First-principles data

We ran PBEsol+D3 on RbLiZnO2 [P3m1] and found that its volume is 13.1 Å³ per atom. When ordered HgS$_{0.75}$Se$_{0.25}$ [#139] is calculated with vdW-DF-C09, the volume is 20.7 Å³ per atom. We ran DFT (PBEsol) on monoclinic dicopper tin trisulfide (6 GPa) and found that its calculated band gap is 0.00 eV. When arsenopyrite-type iridium dinitride (+0.75% [100] uniaxial strain) is calculated with r2SCAN meta-GGA, the energy relative to the unstrained cell is 1.163 meV/atom and the uniaxial stress, positive in tension is 5.396 GPa. We ran DFT-LDA on defect chalcopyrite Al$_2$CdTe$_4$ and found that its calculated band gap is 1.62 eV. We ran HSE06 hybrid DFT on ordered GaP$_{0.25}$As$_{0.25}$Sb$_{0.5}$ [#25] and found that its calculated band gap is 0.70 eV. When K$_2$RbH$_2$F [#139] (+0.75% (001) biaxial strain) is calculated with DFT (PBEsol), the calculated band gap is 3.60 eV. When AlMg$_3$ [#221] is calculated with DFT (PBEsol) (remark: doubtful), the mean Fermi velocity is 10.13 10⁵ m/s. We ran DFT (PBEsol) on ScCd$_2$Ge [#123] and found that its volume is 19.3 Å³ per atom. When InCuS2 (tetragonal, I-42d) is measured, the band gap is 1.5 eV (direct). When InCuS2 [P3m1] is calculated with DD-RSH-CAM, the calculated smallest direct gap is 2.052 eV. When ordered Ag$_2$SnSe$_{1.5}$S$_{0.5}$Te [#1] is calculated with r2SCAN meta-GGA, the density is 5.671 g/cm³, the mean distance to the nearest neighbour is 2.563 Å, the lattice constant a is 7.240 Å, the lattice constant b is 7.411 Å, the lattice constant c is 7.431 Å and the mean distance from Se to its 4 nearest neighbours is 2.625 Å. We ran DFT (PBEsol) on dicalcium stannate (Ca$_2$SnO$_4$) [#55] (12 GPa) and found that its static permittivity is 10.5. We ran DD-r2SCANH+SOC on Ca$_2$RbCl$_5$ [#71] (shear strain of +2.4% between the [010] and [100] directions) and found that its calculated band gap is 8.07 eV. When MgTiO3 (R-3) is measured, the volume is 10.26 Å³/atom (diffraction). When orthorhombic perovskite magnesium titanium trioxide [#62] is calculated with PET-MAD-S 1.6 (machine-learned potential), the volume is 9.8 Å³ per atom. Measurements on Ga2O3 (β, C2/m) find a thermal conductivity of 0.2 W/(cm K) and a thermal conductivity of 21 W/(m K). We ran DFT (PBEsol) on gallium sesquioxide (Ga$_2$O$_3$) [#194] and found that its lowest optical phonon at the zone centre (negative if imaginary) is 91.43 cm⁻¹, its mean lattice thermal conductivity at 300 K is 6.332 W/(m K), its lattice thermal conductivity across the c axis at 300 K is 6.181 W/(m K), its lattice thermal conductivity along the c axis at 300 K is 6.636 W/(m K) and its mean lattice thermal conductivity at 300 K with a single isotope of each element is 6.361 W/(m K). When ordered PrAgZn$_{0.5}$Hg$_{0.5}$Ga$_2$ [#21] is calculated with DFT (PBEsol), the net moment is 0.44 μB per atom. When MoGeO$_2$ [#166] (-1% [11$\bar{2}$0] uniaxial strain) is calculated with rMS-RPBEl (remark: doubtful), the density of states within about 0.2 eV of the Fermi level is 0.331 states/eV per atom. When GeSiC [Imm2] (+1.5% uniaxial strain along [100]) is calculated with HSE12, the calculated band gap is 0.71 eV. We ran DFT (PBEsol) on AuLa$_5$ [#123] and found that its density of states within about 0.4 eV of the Fermi level is 1.346 states/eV per atom. When K2RbSc3Te6 [Cm] is calculated with PET-OMat-S (machine-learned potential), the bulk modulus is 29 GPa. When SnHgCu$_2$Se$_3$Te [#8] (-1% (010) biaxial strain) is calculated with DFT (PBEsol) (remark: without LO-TO splitting), the top optical phonon is 220 cm⁻¹. When BeCN2 [I-4m2] (+2% uniaxial strain along [001]) is calculated with DFT-LDA, the calculated band gap is 3.37 eV. We ran r2SCAN meta-GGA on InRhTiMg [#216] (at the lattice parameters of MgTiRhAl) and found that its mean distance to the nearest neighbour is 2.696 Å and its mean distance from the In site to its 8 nearest neighbours is 2.696 Å. When ordered Zr$_{0.5}$Ti$_{2.5}$GaN [#38] is calculated with DFT (PBEsol), the lowest optical phonon at the zone centre (negative if imaginary) is 134.6 cm⁻¹. We ran DFT (PBEsol) on ordered Hf$_{0.5}$Zr$_{0.5}$Ge [#166] and found that its elastic constant C13 is 106.3 GPa, its elastic constant C33 is 152.3 GPa, its elastic constant C44 is 93.38 GPa, its Drude plasma energy (mean over directions) is 2.700 eV, its Drude plasma energy (in the basal plane) is 2.648 eV and its Drude plasma energy (along c) is 2.800 eV. When Ga$_2$Rh$_3$Mo [#123] is calculated with mBEEF, the energy of formation is -0.59 eV per atom. When CsO$_3$Br [#160] is calculated with HSEsol, the calculated smallest direct gap is 5.789 eV. When AlGaInN$_3$ [#36] is calculated with PET-MAD-S 1.6 (machine-learned potential) (remark: without LO-TO splitting), the top optical phonon is 741 cm⁻¹. We ran DFT (PBEsol) on La$_2$AsTe [#123] and found that its density of states within about 0.2 eV of the Fermi level is 0.406 states/eV per atom, its mean Fermi velocity is 6.442 10⁵ m/s, its shear modulus (Hill average) is 36.12 GPa, its Young's modulus (Hill average) is 91.99 GPa, its elastic constant C11 is 114.3 GPa and its elastic constant C12 is 71.32 GPa. We ran DFT (PBEsol) on Ta$_3$CN$_2$ [#46] and found that its volume is 11.5 Å³ per atom. When ZnRu$_2$Y$_3$ [#123] is calculated with PET-OMat-S (machine-learned potential), the elastic constant C44 is 28.31 GPa, the Poisson's ratio (Hill average) is 0.330, the longitudinal speed of sound in a polycrystal is 4.189 km/s, the transverse speed of sound in a polycrystal is 2.110 km/s and the elastic Debye temperature is 255.5 K. As measured, AuZn (Pm-3m) has a volume of 15.48 Å³/atom (diffraction). We ran PET-MAD-S 1.6 (machine-learned potential) on AuZn [P4/nmm] and found that its volume is 16.3 Å³ per atom.